tetragonal As5 B1 Ga2 In2 [No. 119] / PBEsol / elastic constant C44 45.78 GPa / Poisson's ratio νH in the Hill approximation 0.282 / theoretical Vickers hardness (Hv, empirical model) 5.366 GPa / vL (polycrystal) 4.603 km/s / polycrystalline transverse sound velocity 2.536 km/s / Debye temperature (elastic) 297.3 K
trigonal Bi2 In2 S5 [No. 164] / rVV10 / E_f -0.52 eV per atom
tetragonal In2 Se4 Sr1 [No. 97] / r2SCAN / a 7.866 Å / cell length c 6.712 Å / density ρ 5.063 g cm⁻³ / mean NN distance 2.713 Å / average nearest-neighbor distance around In (CN = 4) 2.608 Å
Rb2AuBi [Cmcm] / PBEsol / CBM effective mass 0.20 m₀
orthorhombic Ge4 Pb1 Sn1 [No. 44], under an applied pressure of 3 GPa / SevenNet-l3i5 (machine-learned potential) / volume per atom 27.2 A^3/atom
monoclinic Co1 Ni1 Pt2 [No. 10], +1.2% (001) biaxial strain / HSE12 / magnetization M 0.89 μ_B/atom
monoclinic Sb2 Se2 Te1 [No. 12] / HSE06+D3(BJ) / volume per atom 26.8 A^3/atom [experiment: Sb2 Se2 Te1 (R3m): volume = 28.79 Å³/atom (diffraction)]
monoclinic Ba2 Br1 C1 I1 N2 [No. 8], under an applied pressure of 3 GPa / SOGGA / minimum optical phonon frequency ω_min at the Γ point (imaginary modes negative) 60.26 1/cm / one-third of the trace of the high-frequency dielectric tensor 3.999 / isotropically averaged refractive index n(λ → ∞) 2.000